Computed values

Formula	Symmetry	System	Theory	Remark	Result	measured
1T-PdTe$_{2}$	-	-	DFT (PBE)	-	density of states within about 0.2 eV of the Fermi level 0.510 states/eV per atom	-
SrHfO$_{3}$	Imma, orthorhombic	-	PET-MAD-S 1.6 (machine-learned potential)	-	volume 13.7 Å³ per atom	-
HgZnSiSe2S2	P-4	-1.5% biaxial strain in the (110) plane	DFT (PBEsol)	-	lattice constant c 11.16 Å; density 5.503 g/cm³; mean distance to the nearest neighbour 2.286 Å; shortest distance from Se to its first shell of neighbours 2.286 Å; longest distance from Se to its first shell of neighbours 2.626 Å; strain normal to the (110) plane 0.769 %	-
ScTaO$_{4}$	P-4m2, tetragonal	-	PET-OMat-S (machine-learned potential)	-	lowest optical phonon at the zone centre (negative if imaginary) -118.7 cm⁻¹	-
MgZnSn$_{2}$O$_{6}$	R3, rhombohedral	-	DFT (PBE)	-	volume 11.8 Å³ per atom	-
Ni$_{6}$GeSi$_{2}$	P-6, hexagonal	9 GPa	DFT (PBEsol)	-	volume 10.5 Å³ per atom	-
Cu5Pb2O6	P-31m	-	DFT (PBE)	-	volume 14.0 Å³ per atom	-
MoSeTe	R3m, rhombohedral	-	PBE+D3(BJ)	-	computed smallest direct gap 1.300 eV	-
Fe$_{3}$CoPtNi	P4mm, tetragonal	-	optB88-vdW	doubtful: it includes the strain energy of another functional's geometry	formation energy -0.01 eV per atom	-
ZnSnN$_{2}$	R-3m, rhombohedral	-	TPSS	-	volume 11.4 Å³ per atom	-
CuSn$_{2}$	I4/mmm, tetragonal	in the unit cell of AgSn$_{2}$	DFT (PBEsol)	-	mean distance to the nearest neighbour 2.877 Å; mean distance from the Cu site to its 12 nearest neighbours 2.992 Å	-
CuO$_{2}$	Cmcm, orthorhombic	-	PBE+D3(BJ)	-	volume 9.4 Å³ per atom	CuO2 (Fmmm): volume = 18.93 Å³/atom (diffraction)